Simulation summary

compound  space group  case  theory  volume [Å³ per atom]  experiment
Co4Al3Ge  Pmmm  -  PET-OMat-S (machine-learned potential)  12  -
TaNiSi  F-43m  -2% biaxial strain in the (001) plane  r2SCAN meta-GGA  15  -
GeAlSbSe  P3m1  -  SevenNet-l3i5+D3(BJ) (machine-learned potential)  27  -
Co2HfSi2  I4/mmm  -  vdW-DF3-opt2  13  -
Y2B3C  Imm2  -  MACE-MPA-0 (machine-learned potential)  11  -
Rh2CuInB  P4/mmm  -  r2SCAN+rVV10  13  -
Zr4SiC2P  P-6m2  -  r2SCAN meta-GGA  16  -
SrPdAg4  P-6m2  -3% (10-10) biaxial strain  PET-OMAD-S (machine-learned potential)  20  -
Cu2GeSSe2  Cmc2_1  +2.4% (010) biaxial strain  vdW-DF-C09  21  -
Co4Al3Si  P4/mmm  -  r2SCAN meta-GGA  11  -
CdBiSbF8  Cm  -  HSE06+D3(BJ)  15  -
Ti3Ru2Zn  P4/mmm  -  N12  14  -
Al5P4As  I-4  at a pressure of 1 GPa  DFT-LDA  20  -
Mg2TeSe  P4/mmm  -  PET-OMat-S (machine-learned potential)  24  -
Gd2In  P6_3/mmc  -  SevenNet-l3i5 (machine-learned potential)  29  volume = 28.57 Å³/atom (diffraction)
LaZnHfAs3  P21/m  -  HSE03  23  -
Ag2PbSnCl6  R3  -  r2SCAN meta-GGA  28  -
NiPTe  P3m1  -  DFT-LDA  17  -
WZr3C4  Amm2  -  TM  15  -
strontium metavanadate  C2/m  at a pressure of 6 GPa  PET-MAD-S 1.6 (machine-learned potential)  12  SrV2O6 (Pnma) at ambient pressure: volume = 12.49 Å³/atom (diffraction)
Fr2TlInCl6  Fm-3m  -  HSE06 hybrid DFT  35  -
PbSi7C2Ge6  Imm2  -0.8% axial strain in the [001] direction  DFT-LDA  18  -
RuCoNiAl3  P4mm  -  HSE06 hybrid DFT  12  -
Pt8Co2ZnHg  I4/mmm  -  MACE-MPA-0 (machine-learned potential)  15  -